Calculated properties

Formula	Symmetry	Case	Theory	Cell volume per atom [A^3/atom]	expt.
Ge2Ti2VZr	No. 115	biaxial ε∥ = -1.5%, (001) plane	HSEsol	15.9	-
PbSSeSn	No. 11	-	HSE06	27.7	-
hcp Hf	P63/mmc	+0.5% biaxial strain in the (10-10) plane	optB88-vdW	22.2	unstrained Hf (P63/mmc): volume = 22.38 Å³/atom (diffraction)
CaPd2Zr	No. 123	-	SevenNet-l3i5 (machine-learned potential)	20.9	-
CdNa2Se4Si	No. 82	-	r2SCAN	27.8	-
orthorhombic nickel monosilicide	No. 62	+0.75% [010] uniaxial strain	rev-vdW-DF2	12.1	unstrained NiSi (Pnma): volume = 12.09 Å³/atom (diffraction)
Au4LaPd	No. 216	-	TM	19.5	-
CaGeO3 perovskite	Pnma	+1% uniaxial strain along [001]	r²SCAN+D3(BJ)	10.3	unstrained CaGeO3 (Pnma): volume = 10.32 Å³/atom (diffraction)
GaY2Zn6	No. 164	-	r2SCAN	17.7	-
AlMnSn	No. 62	-	r2SCAN	15.3	-
AsNNbTa	No. 25	-	PBEsol	13.9	-
ordered In0.75Ga0.25N	No. 160	-	r2SCAN	14.5	-
Cl6PbRbSb	No. 149	-	vdW-DF3-opt1	33.3	-
AgAs4Li3Sr4	No. 121	-	PBEsol	23.0	-
Mo5Ta2	No. 139	-	r2SCAN	16.2	-
Ba2GeN4Si	No. 82	-	MACE-MPA-0+D3(BJ) (machine-learned potential)	15.0	-